- triclinic C5H7N11O6 [#2], at p = 2 GPa: r2SCAN+D3(BJ) distance from O to its farthest first-shell neighbor 1.260 Å, change in cell volume -8.889 %
- fluorite CaF2, ε_[111] = +1%, uniaxial: DD-r2SCANH calculated smallest direct gap 12.94 eV; vs measured: unstrained CaF2 (Fm-3m): smallest direct gap = 12.1 eV (far-UV reflectance)
- orthorhombic Ta3N5, uniaxial ε_[100] = +3%, ε⊥ = 0: PBEsol strain energy 13.97 meV atom⁻¹, uniaxial stress σ (positive in tension) 11.73 GPa
- CaVCrB6 [Imm2], +0.8% biaxial strain in the (001) plane: HSE12s mean atomic volume 9.3 Å³/atom
- trigonal Co2Fe7 [#164]: LDA magnetic moment per atom 2.22 μ_B/atom
- cubic NiPt7 [#225], ε_[111] = -2%, uniaxial: optB86b-vdW magnetic moment per atom 0.21 μ_B/atom
- BaCaTaNbO6 [F-43m], on the lattice of BaSrTaNbO6: r2SCAN DOS near EF (about ±0.2 eV) 0.270 states/eV per atom
- Hf4Rh4Sb3As [P-43m]: r2SCAN mean atomic volume 19.9 Å³/atom
- tetragonal Sn2PbSrO6 [#125]: PBEsol calculated energy band gap 1.60 eV
- rhombohedral Al5P4Sb [#160], ε_[0001] = +1.5%, uniaxial: r2SCAN strain energy 2.329 meV atom⁻¹, uniaxial stress σ (positive in tension) 2.211 GPa
- tetragonal CdAs2 [#98], (100) in-plane biaxial strain of -1.6%: GLLB-SC electron effective mass 0.10 m0; vs measured: unstrained CdAs2 (I4122): electron mass = 0.2 m_e
- 1T-PtSe2 [P-3m1], +1.12% shear strain between [1-100] and [11-20]: r2SCAN+D3(BJ) average nearest-neighbor distance 2.509 Å, shortest center-to-vertex distance in the Se coordination polyhedron 2.509 Å, distance from Se to its farthest first-shell neighbor 2.519 Å
- tetragonal GaZn8Ti10Ge [#139]: PET-MAD-S 1.6 (machine-learned potential) elastic constant C44 85.50 GPa, ν (Hill average) 0.313, speed of sound (longitudinal, polycrystalline) 5.226 km/s, vt (polycrystal) 2.727 km/s, ΘD (elastic) 366.6 K
- cubic SnIr7 [#225]: HSE06 lowest Γ-point phonon frequency excluding acoustic modes (imaginary reported as negative) 98.62 cm⁻¹
- tetragonal Ga2Ti2Fe [#127], (001) in-plane biaxial strain of +3%: PBEsol mean atomic volume 15.0 Å³/atom
- tetragonal Ti4EuBa3O10 [#139]: r2SCAN DOS near EF (about ±0.4 eV) 0.466 states/eV per atom, spin polarization near the Fermi level 45.93 %, polycrystalline shear modulus in the Voigt-Reuss-Hill approximation 80.19 GPa, VRH-averaged elastic modulus E 200.2 GPa, elastic constant C11 304.3 GPa, elastic constant C12 93.32 GPa